{"formula": "PdAg3", "sg": "P6_3/mmc, no. 194", "case": "(10-10) face, 9.8 Å thin film", "xc": "r2SCAN-L", "remark": "doubtful: it includes the strain energy of another functional's geometry", "specific surface energy [J/m^2]": 0.94}
{"formula": "Zn2SnSiN4", "sg": "Pmn2_1, no. 31", "xc": "DFT (PBEsol)", "frequency of the lowest Γ-point optical mode (negative values denote imaginary frequencies) [1/cm]": 114.3}
{"formula": "ScMn3Ni8", "sg": "P3m1, no. 156", "case": "Co_Ni center (site 1 of 4), on 1 of 24 sublattice sites", "xc": "MACE-MPA-0 (machine-learned potential)", "energy of substitution [eV]": 0.18}
{"formula": "La2AlInSe4", "sg": "Pm, no. 6", "xc": "HSE06 hybrid DFT", "atomic volume [Å³ per atom]": 25.6}
{"formula": "akimotoite (MgSiO3)", "sg": "R-3, no. 148", "case": "Br_O center, 4.17% Br substitution", "xc": "DFT (PBEsol)", "total spin moment m_s of the cell [μ_B]": 1, "maximum site-projected spin moment [μ_B]": 0.182}
{"formula": "In5As2Sb3", "sg": "Cm", "case": "Si substituting for Sb (site 2 of 3), 1 in 9", "xc": "HSE06 hybrid DFT", "calculated occupied-unoccupied gap [eV]": 0.000}
{"formula": "BaSI", "sg": "C2/m, no. 12", "xc": "HSE06 hybrid DFT", "min. internuclear distance [angstrom]": 2.097}
{"formula": "SrCaNiZn", "sg": "R3m, no. 160", "xc": "r2SCAN+rVV10", "DOS near E_F (about ±0.2 eV) [states/eV per atom]": 0.607}
{"formula": "VSnS2Se2", "sg": "P-3m1", "case": "Sb substituting for Sn, 1 in 4", "xc": "r2SCAN+rVV10", "remark": "doubtful: it includes the strain energy of another functional's geometry", "energy of substitution [eV]": 1.20}
{"formula": "MgRhSb", "sg": "F-43m, no. 216", "xc": "HSE06 hybrid DFT", "DOS near E_F (about ±0.2 eV) [states/eV per atom]": 0.466, "average Fermi velocity [10⁵ m/s]": 9.062}
{"formula": "Ca2MgCu4Si3", "sg": "C222, no. 21", "case": "Ti_Ca center, on 1 of 6 sublattice sites", "xc": "DFT (PBEsol)", "energy of substitution [eV]": 0.98}
{"formula": "Ba2GeO2S2", "sg": "P2_1/m, no. 11", "case": "(010) face, 9.2 Å thin film", "xc": "DFT (PBEsol)", "calculated minimum direct energy gap [eV]": 3.016}
{"formula": "La2AgCu4Ge3", "sg": "P-4m2, no. 115", "case": "Ge_Cu× center (site 2 of 3), calculated in a cell of 30 atoms", "xc": "r2SCAN+SOC", "DOS near E_F (about ±0.4 eV) [states/eV per atom]": 0.406}
{"formula": "RuIr3Si2", "sg": "Pmc2_1, no. 26", "case": "Pt_Ir center (next to 6 Ir, 2 Ru and 5 Si), on 1 of 12 sublattice sites", "xc": "r2SCAN meta-GGA", "lattice parameter along the a axis [angstrom]": 3.972, "cell parameter along the b axis [angstrom]": 7.597, "lattice parameter c [angstrom]": 5.319, "⟨d_NN⟩ (dopant site, 13-fold coordination) [angstrom]": 2.744, "atomic volume change ΔΩ/Ω_0 [%]": 0.374}
{"formula": "Zn7S3Se4", "sg": "R3m, no. 160", "case": "Bi_Se center (site 2 of 4), on 1 of 12 sublattice sites", "xc": "DFT (PBEsol)", "energy of substitution [eV]": 3.00}
{"formula": "Fr2Ag4Cu2Te3S", "sg": "Cm", "xc": "r2SCAN meta-GGA", "heat of formation [eV per atom]": -0.43}
{"formula": "beta-Tm2Si2O7", "experiment": "volume 12.69 Å³/atom (293 K, diffraction)", "xc": "DFT (PBEsol)", "remark": "not the ground state", "atomic volume [Å³ per atom]": 12.7}
{"formula": "K2MgSnTe4", "sg": "I-42m, no. 121", "case": "(100) face, 8.6 Å thin film", "xc": "GW (G0W0@r2SCAN)", "calculated minimum direct energy gap [eV]": 3.617}
{"formula": "Mg2ScCu", "sg": "I4/mmm", "case": "(100) surface, 8.9 Å film", "xc": "PET-OMat-S (machine-learned potential)", "specific surface energy [J/m^2]": 0.98}
{"formula": "MgAg2TiS4", "sg": "I-4, no. 82", "case": "P_S center, on 1 of 16 sublattice sites", "xc": "TPSS", "total spin moment m_s of the cell [μ_B]": 1, "maximum site-projected spin moment [μ_B]": 0.214}
{"formula": "W6Mo", "sg": "I4/mmm", "case": "(001) surface, 11.0 Å film", "xc": "r2SCAN meta-GGA", "average nearest-neighbor distance [angstrom]": 2.679, "film thickness (nucleus to nucleus) [angstrom]": 9.154, "min. internuclear distance [angstrom]": 2.641}
{"formula": "Ba3SiI2", "sg": "Fddd, no. 70", "case": "(010) face, 6.9 Å thin film", "xc": "DFT (PBEsol)", "calculated minimum direct energy gap [eV]": 0.369}
{"formula": "SbSeCl", "sg": "R-3m, no. 166", "case": "Pb_Sb center, on 1 of 8 sublattice sites", "xc": "r2SCAN+D3(BJ)", "lattice parameter along the a axis [angstrom]": 4.013, "lattice parameter c [angstrom]": 36.35, "⟨d_NN⟩ (dopant site, 6-fold coordination) [angstrom]": 2.946, "atomic volume change ΔΩ/Ω_0 [%]": -0.002}
{"formula": "Zr2Pd4ZnAl", "sg": "P-3m1, no. 164", "case": "(10-10) face, 7.4 Å thin film", "xc": "r2SCAN meta-GGA", "DOS near E_F (about ±0.2 eV) [states/eV per atom]": 0.513}